First-principles data

Q: What does DFT-PBE give for Ti₄Co₅Pt in P4/mmm ((001) in-plane biaxial strain of +3%) (remark: doubtful)?
A: The energy relative to the unstrained cell is 20.97 meV/atom.

Task: estimate the DFT-PBE result for ordered Zn₀.₂₅Cd₀.₇₅O in Pm3̄m.
Answer: density 7.479 g/cm³, mean distance to the nearest neighbour 2.348 Å, lattice constant a 4.697 Å and mean distance from the Zn site to its 6 nearest neighbours 2.348 Å

Q: What does HSE06@PBE give for CaFCl in P6₃/mmc (+0.75% uniaxial strain parallel to [11̄00])?
A: The theoretical band gap is 7.2 eV.

Task: estimate the DFT-PBE result for Ta₅Al₂C₃ in R3̄m (under an applied pressure of 16 GPa).
Answer: lattice constant a 3.036 Å, lattice constant c 48.69 Å, density 12.75 g/cm³, mean distance to the nearest neighbour 2.282 Å, shortest distance from C to its first shell of neighbours 2.149 Å and longest distance from C to its first shell of neighbours 2.185 Å

Q: What does revPBE give for In₂ScAlO₄ in P3̄m1 (remark: doubtful)?
A: The shear modulus (Hill average) is 59.06 GPa, the Young's modulus (Hill average) is 151.3 GPa, the elastic constant C11 is 207.9 GPa, the elastic constant C12 is 78.72 GPa, the elastic constant C13 is 35.67 GPa and the elastic constant C33 is 329.4 GPa.

Experiment gives ScPd (Pm-3m) a = 3.283 Å (diffraction).
Task: estimate the DFT-PBEsol result for CsCl-type ScPd.
Answer: density 7.210 g/cm³, mean distance to the nearest neighbour 2.829 Å, lattice constant a 3.267 Å and mean distance from the Sc site to its 8 nearest neighbours 2.829 Å

Q: What does SevenNet-0 (machine-learned potential) give for MoP (molybdenum phosphide) in P6̄m2 (-2.4% uniaxial deformation along [0001], cell otherwise fixed)?
A: The lowest optical phonon at the zone centre (negative if imaginary) is 297.6 cm⁻¹.

Task: estimate the SevenNet-0+D3(BJ) (machine-learned potential) result for Be₂SnSiN₄ in Aem2.
Answer: formation energy -0.8 eV/atom

Task: estimate the PET-OMat-S (machine-learned potential) result for TiTaCo₂ in P4/mmm.
Answer: volume 14 Å³/atom

Task: estimate the PBE+D3 result for BaSrPb₂O₆ in P4/mmm (remark: doubtful: it includes the strain energy of another functional's geometry).
Answer: formation energy -1.7 eV/atom

As measured, unstrained LiNbO3 (R3c) has a density of 4.648 g/cm³ (single crystal, 298 K, congruent composition, Li/Nb = 0.940).
Q: What does DFT-PBE give for LiNbO₃ (lithium niobate) in C2/m ((010) in-plane biaxial strain of -2.25%)?
A: The lattice constant a is 4.976 Å, the lattice constant b is 9.845 Å, the lattice constant c is 5.038 Å, the density is 4.035 g/cm³, the mean distance to the nearest neighbour is 1.960 Å and the shortest distance from O to its first shell of neighbours is 1.937 Å.

Q: What does CHGNet 0.3.0 (machine-learned potential) give for WP (tungsten phosphide) in P6̄m2?
A: The shear modulus (Hill average) is 33.38 GPa, the Young's modulus (Hill average) is 94.75 GPa, the elastic constant C11 is 211.8 GPa, the elastic constant C12 is 153.9 GPa, the elastic constant C13 is 206.3 GPa and the elastic constant C33 is 358.7 GPa.